{"compound": "HfSiO₄", "space_group": "P2₁, no. 4", "lab value": "HfSiO4 (I41/amd): formation enthalpy = -2050 kJ/mol (powder, 298 K, drop solution calorimetry)", "method": "MACE-MPA-0 (machine-learned potential)", "ΔEf [eV per atom]": -3.17}
{"compound": "As4P3Cl3", "space_group": "Pc", "system": "+2.25% biaxial strain in the (001) plane", "method": "PBE+D3(BJ)", "distance from chlorine to the furthest atom in its first coordination sphere [Å]": 2.322}
{"compound": "BaHfGeCl", "space_group": "R3m, no. 160", "method": "GGA-PBE", "ΔEf [eV per atom]": -0.79}
{"compound": "HfCo₂GeSi₄", "space_group": "Pm, no. 6", "method": "GGA-PBE", "ρ [g/cm^3]": 6.727, "mean NN distance [Å]": 2.327, "unit cell dimension a [Å]": 5.992, "lattice constant b [Å]": 3.609, "c-axis lattice parameter [Å]": 6.216, "angle between the a and c axes of the conventional cell [°]": 117.9}
{"compound": "NiAl2", "space_group": "Fm-3m", "method": "r²SCAN", "theoretical energy band gap [eV]": 0.00}
{"compound": "zinc-blende HgSe", "system": "+1.2% equibiaxial strain in (001)", "method": "PET-OMat-S (machine-learned potential)", "lowest optical phonon frequency at Γ (imaginary shown as negative) [1/cm]": 109.8}
{"compound": "WN", "space_group": "F-43m, no. 216", "method": "GGA-PBEsol", "D(E) averaged from about 0.2 eV below to about 0.2 eV above EF [states/eV per atom]": 0.920, "average band velocity magnitude at EF [10⁵ m/s]": 4.829, "energy per atom referenced to the P63mc structure [meV/atom]": 474.1}
{"compound": "ordered Ga₀.₇₅Al₀.₂₅Sb", "space_group": "P-4m2, no. 115", "method": "HSE06@PBE", "theoretical energy band gap [eV]": 0.94}
{"compound": "HfVO₄", "space_group": "P-4m2, no. 115", "method": "MACE-MPA-0 (machine-learned potential)", "remark": "without LO-TO splitting", "highest-frequency Γ mode without LO–TO splitting [1/cm]": 638}
{"compound": "ordered Zr₀.₂₅Ti₀.₇₅O₂", "space_group": "C222, no. 21", "method": "GGA-PBE", "theoretical minimum direct energy gap [eV]": 2.240}
{"compound": "MoVS₄", "space_group": "P-6m2, no. 187", "system": "ε_biax = -3.6% in the (0001) plane, all other strains zero", "method": "PBE+D3(BJ)", "theoretical energy band gap [eV]": 0.00}
{"compound": "ordered InGa₀.₅Al₀.₅Se₃", "space_group": "P-6m2, no. 187", "method": "DFT-LDA", "V/N [Å3/atom]": 23.7}
{"compound": "ordered Cd₀.₇₅Zn₀.₂₅Se", "space_group": "Pc, no. 7", "method": "r²SCAN", "ΔEf [eV per atom]": -0.77}
{"compound": "Be₃CdO₄", "space_group": "Pm, no. 6", "system": "ε_biax = +3% in the (001) plane, all other strains zero", "method": "CHGNet 0.3.0 (machine-learned potential)", "strain energy per atom [meV/atom]": 15.67, "mean biaxial stress (tension positive) [GPa]": 7.823}
{"compound": "Ba₂SnTiO₆", "space_group": "P4/mmm, no. 123", "system": "-0.8% equibiaxial strain in (001)", "method": "r²SCAN", "V/N [Å3/atom]": 13.3}
{"compound": "YBiGa₂O₆", "space_group": "R3, no. 146", "method": "BLYP", "ΔEf [eV per atom]": -2.05}